Simulation summary

formula & symmetry & system & functional & remark & result & observed \\
\hline
PtGe & P213 & - & SevenNet-l3i5 (machine-learned potential) & - & formation energy -0.35 eV/atom & PtGe (Pnma): formation enthalpy = -91 kJ/mol (by direct synthesis calorimetry) \\
D022 VPt$_{3}$ & I4/mmm & - & PW91 & - & total magnetic moment per atom 0.14 μB per atom & saturation moment per atom = 0.025 μB (4.2 K, high-field magnetization to 150 kOe) \\
4H-SnS$_{2}$ & P6$_{3}$mc & - & PBE+D3(BJ) & without LO-TO splitting & highest Γ-point phonon frequency 350 cm⁻¹ & SnS2 (P-3m1): highest zone-centre phonon = 339 cm⁻¹ (single crystal, room-temperature far-infrared reflectivity) \\
rhombohedral LiBiBr$_{4}$ & R$\bar{3}$m & - & PET-MAD-S 1.6+D3(BJ) (machine-learned potential) & - & atomic volume 27.7 Å3/atom & - \\
normal spinel Mg2SnO4 & Fd-3m & - & DFT (PBE) & - & incompressibility 140 GPa & - \\
trigonal ZrSi$_{5}$C$_{6}$ & P31m & - & DFT (PBE) & - & crystal density 3.708 g/cm³; mean nearest-neighbor separation 1.906 Å; lattice parameter a 5.559 Å; c-axis lattice parameter 5.083 Å; average distance from the Zr site to its 4 nearest neighbors 2.214 Å & - \\
KNaMgF4 & I4mm & -1.2% biaxial strain in the (001) plane & DFT (PBEsol) & doubtful & harmonic average of the effective mass of holes over crystal directions 3.882 m_e & - \\
orthorhombic CoFeB$_{2}$ & Amm2 & - & DFT (PBE) & - & formation energy -0.37 eV/atom & - \\
rhombohedral Ag$_{2}$Cu$_{3}$NiSi$_{2}$ & R3m & P = 3 GPa & DFT (PBE) & - & computed band gap 0.00 eV & - \\
ferroelectric orthorhombic HfO$_{2}$ & - & - & rVV10 & - & formation energy -3.76 eV/atom & HfO2 (phase not stated): formation enthalpy = -271.5 kcal/mol (298 K) \\
hcp Pd & - & - & DFT (PBEsol) & doubtful & E − E$_{fcc}$ 32.58 meV per atom & - \\
monoclinic Y$_{3}$Sc$_{4}$InN$_{8}$ & Pm & P = 6 GPa & DFT (PBE) & - & atomic volume 12.5 Å3/atom & - \\
hexagonal In$_{2}$GaAlO$_{6}$ & P$\bar{6}$m2 & (0001)-plane biaxial strain: +1% & DFT (PBEsol) & - & strain energy 2.113 meV per atom; average of the two in-plane principal stresses (tension taken as positive) 2.840 GPa & - \\
inverse spinel MgGa$_{2}$O$_{4}$ & Imma & - & DFT (PBE) & - & lattice parameter a 5.894 Å; b 5.980 Å; c-axis lattice parameter 8.347 Å; crystal density 5.142 g/cm³; mean nearest-neighbor separation 1.934 Å; minimum Ga–neighbor distance d$_{min}$ 1.880 Å & MgGa2O4 (spinel, Fd-3m): density = 5.298 g/cm³ (X-ray density) \\
ZnSnO3 & R32 & - & rigid-ion Morse (force field) & - & G$_{H}$ 75.57 GPa; modulus of elasticity (Hill average) 195.8 GPa; elastic constant C$_{11}$ 268.6 GPa; elastic constant C$_{12}$ 112.8 GPa; elastic constant C$_{13}$ 97.57 GPa; elastic constant C$_{33}$ 285.7 GPa & - \\
AlWMo & Imm2 & at 16 GPa & DFT (PBE) & - & DOS within ~0.2 eV of E$_{F}$ 0.600 states/eV per atom; mean magnitude of the group velocity on the Fermi surface 5.095 10⁵ m/s & - \\
monoclinic ScGaAl$_{2}$N$_{4}$ & Cm & (010)-plane biaxial strain: +1.6% & DFT (PBE) & - & atomic volume 12.2 Å3/atom & - \\
tetragonal Sr$_{2}$NbTiO$_{6}$ & P4/mmm & P = 12 GPa & DFT (PBEsol) & - & computed band gap 0.00 eV & - \\
orthorhombic BiTaSe$_{4}$ & Cmmm & - & rSCAN & doubtful: it includes the strain energy of another functional's geometry & formation energy -0.44 eV/atom & - \\
Cu2InAlO4 & P-3m1 & -1% biaxial strain in the (10-10) plane & PET-OMAD-S+D3(BJ) (machine-learned potential) & - & strain energy 2.532 meV per atom; average of the two in-plane principal stresses (tension taken as positive) -3.532 GPa & - \\
orthorhombic PdNi$_{3}$ & Cmmm & (100)-plane biaxial strain: -1.2% & MACE-MPA-0 (machine-learned potential) & - & atomic volume 12.0 Å3/atom & - \\
hexagonal Sc$_{2}$GaAlO$_{6}$ & P$\bar{6}$m2 & - & SevenNet-l3i5 (machine-learned potential) & - & formation energy -2.97 eV/atom & - \\
trigonal ordered InSe$_{0.625}$S$_{0.375}$ & P3m1 & - & PBEsol+D3 & doubtful: it includes the strain energy of another functional's geometry & formation energy -0.53 eV/atom & - \\
rhombohedral ordered Zr$_{0.4}$Ti$_{0.6}$N & R$\bar{3}$m & -1% uniaxial strain parallel to [1$\bar{1}$00] & DFT (PBE) & - & lattice parameter a 3.092 Å; c-axis lattice parameter 38.10 Å; crystal density 6.220 g/cm³; mean nearest-neighbor separation 2.167 Å; shortest Zr–neighbor distance in the first coordination shell 2.255 Å; d$_{max}$ from Zr to its first coordination shell 2.263 Å & - \\